First-principles data

With DFT (r2SCAN), we obtain for the orthorhombic AlGaFe2 (011) surface in Pmmm, orthorhombic a r2SCAN energy change on adsorption of H2O without dissociation of -0.39 eV.

With DFT (r2SCAN), we obtain for orthorhombic LaGe (lanthanum monogermanide) in Cmcm, orthorhombic an atomic volume of 26.9 Å^3/atom. As measured, it has a volume of 26.46 Å³/atom (diffraction).

Calculations on orthorhombic CuYBaS3 in Cmcm, orthorhombic with hybrid DFT (HSE06) yield a calculated minimum direct band gap of 2.36 eV and a calculated band-gap energy (incl. SOC) of 2.08 eV.

With r2SCAN+rVV10, against HSE06's band edges, we obtain for the point defect C_{Te} in orthorhombic Cd4TeSe3 in Pmm2, orthorhombic an acceptor charge transition level referenced to the VBM of 0.29 eV, a depth of the defect's deepest level from the nearer band edge of 0.29 eV, a defect luminescence band maximum of 0.69 eV and a classical carrier capture barrier ΔEb of 0.38 eV.

With DFT (r2SCAN), we obtain for the monoclinic MoWNb3 (20-1) surface in C2/m, monoclinic (remark: on (20−1), next to Nb) an energy barrier for H2 dissociation from the molecularly adsorbed state (r²SCAN) of 0.01 eV and a H2 dissociation TS energy (r2SCAN) of -0.28 eV.

With MS2, we obtain for osbornite (titanium nitride) a formation energy from the elements of -1.85 eV atom⁻¹. Experiment gives it a formation enthalpy of -338 kJ/mol (cubic, 298 K).

With DFT (r2SCAN), we obtain for the (51-2) surface of SrMg3Ga2 in C2/m a work function φ of 3.61 eV.

With hybrid DFT (HSE06), we obtain for LiTaO2 in P63/mmc a calculated band gap of 2.71 eV.